Compound, Space group, System, Method, Remark, Result, experimental value
Ag1 Fe5 O8, No. 53, -, PBE+U, -, energy of formation -1.48 eV/atom, -
ordered Sc0.5Al0.5N, No. 156, -, GW (G0W0 from PBE), -, theoretical band gap 4.46 eV, -
zinc-blende BP, F-43m, -, LDA, -, mean electron mass 0.31 m_e, "electron mass 0.67 m_e (zincblende, 300 K)"
PaCl4 (protactinium(IV) chloride), No. 141, -, r²SCANh+D4, -, largest spin moment on one atom 0.918 μB, -
Au1 Cr1 S2, No. 166, -, PBE, not the ground state, volume 17.4 Å³/atom, Au1 Cr1 S2 (R3m): volume 18.78 Å³/atom (diffraction)
Al2 Ga3 In1 P6, No. 156, -, PET-OMAD-S (machine-learned potential), -, shear modulus (Hill average) 39.40 GPa; Young's modulus (Hill average) 100.9 GPa; elastic constant C11 131.3 GPa; elastic constant C12 54.85 GPa; elastic constant C13 39.60 GPa; elastic constant C33 159.3 GPa, -
Au1 Hf2, No. 139, -, AM05, -, density of states within about 0.2 eV of the Fermi level 0.358 states/eV per atom; mean Fermi velocity 5.068 10⁵ m/s, -
In1 O3 Sc1, No. 155, -, PBEsol, -, energy of formation -2.74 eV/atom, -
ordered GaP0.4As0.6, No. 44, -, PBE0, -, theoretical smallest direct gap 2.469 eV, "GaP0.4As0.6 (alloy, F-43m): band gap 1.91 eV (300 K)"
Ni1 Ru1 Si4, No. 123, -, PET-OMat-S (machine-learned potential), without LO-TO splitting, top optical phonon 373 cm-1, -
O6 Pb1 Sc2 Sr1, No. 123, at 2 gigapascals, PET-MAD-S 1.6 (machine-learned potential), -, volume 13.6 Å³/atom, -
S5 Se1 Sn2 Ti1, No. 156, "+2.25% [0001] uniaxial strain, lateral dimensions fixed", HSEsol, "doubtful: the step to a band edge, which was taken from another method's bands, may not hold here", theoretical band gap 0.66 eV, -
Li1 Mg1 Pt4, No. 174, +2.4% (0001) biaxial strain, PBEsol, -, volume 15.1 Å³/atom, -
N8 Si3 Ti3, No. 146, -, PET-OMat-S (machine-learned potential), -, elastic constant C44 58.91 GPa; Poisson's ratio (Hill average) 0.370; longitudinal speed of sound in a polycrystal 8.710 km/s; transverse speed of sound in a polycrystal 3.959 km/s; elastic Debye temperature 592.0 K, -
Ga4TeSe2S, R3m, -1.5% uniaxial strain along [11-20], PBE+D3(BJ), -, lattice constant a 3.810 Å; lattice constant c 47.65 Å; density 5.008 g/cm³; mean distance to the nearest neighbour 2.459 Å; shortest distance from S to its first shell of neighbours 2.400 Å; longest distance from S to its first shell of neighbours 2.417 Å, -
AlSbO4 (aluminium antimonate), No. 152, "(0001) in-plane biaxial strain of +3%, no out-of-plane cell relaxation", PBE+D3, -, "energy relative to the unstrained cell 4.732 meV/atom; mean in-plane stress, positive in tension 1.610 GPa", -
Hf1 O4 Sn1, No. 8, -, r2SCAN, without LO-TO splitting, top optical phonon 872 cm-1, -
Bi2O2Te, R3m, -, optB88-vdW, -, theoretical smallest direct gap 0.586 eV, -
MnFeCoIn, F-43m, -, PET-OMat-S (machine-learned potential), -, energy of formation 0.16 eV/atom, -
ordered Sn0.5Si0.5C, No. 186, +1.5% [1-100]/[0001] shear strain, revPBE, -, theoretical band gap 1.24 eV, -
C1 Ge3 Si3 Sn1, No. 8, -, HSE06@PBE, "doubtful: the step to a band edge, which was taken from another method's bands, may not hold here", theoretical smallest direct gap 0.532 eV, -
ScGa2AlN4, P4mm, -, TPSS, -, hole mass (harmonic mean over directions) 0.322 m_e, -
Nb2 O8 Ta1 W1, No. 2, -1% uniaxial strain parallel to [010], r2SCAN, -, theoretical band gap 0.00 eV, -
aphthitalite (K1.5Na0.5SO4), -, -, SevenNet-0+D3(BJ) (machine-learned potential), -, bulk modulus 37 GPa, -
Br2 Cl1 Cs1 Pb1, No. 123, +2% (110) biaxial strain, PBEsol, -, theoretical band gap 1.31 eV, unstrained Br2 Cl1 Cs1 Pb1 (phase not stated): band gap 2.57 eV (polycrystal)
ordered Ga0.75Al0.25N, No. 38, +2% uniaxial strain parallel to [010], PBEsol, -, longest distance from Al to its first shell of neighbours 1.910 Å; mean transverse strain -0.517 %, -
In3GaAl2N6, Cm, +2% biaxial strain in the (100) plane, PBE, -, mean electron mass 0.11 m_e, -
Fe1 Mn1 Pt2, No. 119, -1.5% uniaxial strain parallel to [001], MACE-MPA-0 (machine-learned potential), -, volume 14.3 Å³/atom, -
O9 Pb3 Ti2 Zr1, No. 6, -1.6% uniaxial strain parallel to [001], PBEsol, -, "energy relative to the unstrained cell 2.041 meV/atom; uniaxial stress, positive in tension -3.002 GPa", -
Ta3NbC4, Pm-3m, -, PET-OMat-S (machine-learned potential), -, energy of formation -0.61 eV/atom, -
Mg1 O2 Sn1, No. 129, -, LDA, -, hole mass (harmonic mean over directions) 0.704 m_e, -
α-quartz SiO2, P3221, -, rigid-ion Morse (force field), -, volume 12.7 Å³/atom, volume 12.56 Å³/atom (diffraction)